How well do first-principles methods describe cementite-type Pd3P?

Volume: calculated: r2SCAN 14.65 Å³/atom; MACE-MPA-0 (machine-learned potential) 14.98 Å³/atom; SevenNet-0 (machine-learned potential) 14.92 Å³/atom; PET-MAD-S 1.6 (machine-learned potential) 14.63 Å³/atom; PBEsol 14.27 Å³/atom; PET-OMAD-S (machine-learned potential) 14.2 Å³/atom; PBE 14.95 Å³/atom | lab: 14.35 Å³/atom (diffraction)
Band gap: calculated: PBE 0.00 eV; AM05 0.00 eV; PW91 0.00 eV; r2SCAN 0.00 eV; PBEsol 0.00 eV; revTPSS 0.00 eV; LDA 0.00 eV | lab: 0 eV (Fe3C type, oP16, a metal, no gap)
Density: calculated: PBEsol 10.19 g/cm³; PBE 9.72 g/cm³; r2SCAN 9.92 g/cm³ | lab: 10.275 g/cm³ (x-ray)